r2SCAN+rVV10 gives CaSe2 [C2/c] a band gap pressure coefficient of -28.9 meV/GPa, a computed dE_g/d ln V of 1.29 eV, a computed rate of change of the minimum vertical gap with the natural logarithm of volume of 0.84 eV and a B of 44.7 GPa. r2SCAN+rVV10 gives Dy(NO3)3 [P21/c, monoclinic] (remark: 4f levels left out) a band gap pressure coefficient of 0.0 meV/GPa, a computed dE_g/d ln V of 0.00 eV, a computed rate of change of the minimum vertical gap with the natural logarithm of volume of 0.00 eV and a B of 26.1 GPa. r2SCAN meta-GGA gives Ag2PdF6 [P-31m, trigonal] a band gap pressure coefficient of -18.6 meV/GPa, a computed dE_g/d ln V of 1.42 eV, a computed rate of change of the minimum vertical gap with the natural logarithm of volume of 1.40 eV and a B of 76.4 GPa. r2SCAN+U gives Th2S3-type Ti2O3 [Pnma, orthorhombic] a band gap pressure coefficient of -19.1 meV/GPa, a computed dE_g/d ln V of 3.97 eV, a computed rate of change of the minimum vertical gap with the natural logarithm of volume of 4.07 eV, a log-log slope of magnetic moment versus volume of 3.17 and a B of 208 GPa. In the lab, it shows a bulk modulus of 296 GPa (powder, synchrotron X-ray diffraction in a diamond anvil cell). r2SCAN meta-GGA predicts that SmEr3S6 [P21/m, monoclinic] (remark: 4f levels left out) has a band gap pressure coefficient of -37.9 meV/GPa, a computed dE_g/d ln V of 3.02 eV, a computed rate of change of the minimum vertical gap with the natural logarithm of volume of 3.02 eV and a B of 79.8 GPa. r2SCAN meta-GGA predicts that CsGd(CO3)2 [P-1] has a band gap pressure coefficient of 82.5 meV/GPa, a computed dE_g/d ln V of -4.03 eV, a computed rate of change of the minimum vertical gap with the natural logarithm of volume of -4.05 eV, a log-log slope of magnetic moment versus volume of 0.00 and a B of 48.8 GPa. r2SCAN meta-GGA predicts that ScCrS3 [R-3, rhombohedral] has a band gap pressure coefficient of -12.4 meV/GPa, a computed dE_g/d ln V of 1.16 eV, a computed rate of change of the minimum vertical gap with the natural logarithm of volume of 0.39 eV, a log-log slope of magnetic moment versus volume of 0.36 and a B of 93.7 GPa. r2SCAN+rVV10 predicts that C8H13CdCl2N5O4 [P-1, triclinic] has a band gap pressure coefficient of -56.3 meV/GPa, a computed dE_g/d ln V of 1.17 eV, a computed rate of change of the minimum vertical gap with the natural logarithm of volume of 1.17 eV and a B of 20.8 GPa. r2SCAN+U predicts that Ba2MnSbO6 [I4/mmm, tetragonal] has a band gap pressure coefficient of -55.6 meV/GPa, a computed dE_g/d ln V of 7.13 eV, a computed rate of change of the minimum vertical gap with the natural logarithm of volume of 5.74 eV, a log-log slope of magnetic moment versus volume of 0.18 and a B of 128 GPa. r2SCAN+U predicts that CuNi2F6 [P42/mnm, tetragonal] has a band gap pressure coefficient of 2.8 meV/GPa, a computed dE_g/d ln V of -0.36 eV, a computed rate of change of the minimum vertical gap with the natural logarithm of volume of -0.43 eV, a log-log slope of magnetic moment versus volume of 0.06 and a B of 127 GPa. r2SCAN+rVV10 gives Tl3PbCl5 [P41, tetragonal] a band gap pressure coefficient of -108 meV/GPa, a computed dE_g/d ln V of 2.80 eV, a computed rate of change of the minimum vertical gap with the natural logarithm of volume of 2.80 eV and a B of 26.0 GPa. r2SCAN meta-GGA predicts that ordered Ba0.5Sr0.5CuO2 [Amm2, orthorhombic] has a band gap pressure coefficient of -3.1 meV/GPa, a computed dE_g/d ln V of 0.27 eV, a computed rate of change of the minimum vertical gap with the natural logarithm of volume of 0.15 eV, a log-log slope of magnetic moment versus volume of -0.05 and a B of 86.5 GPa.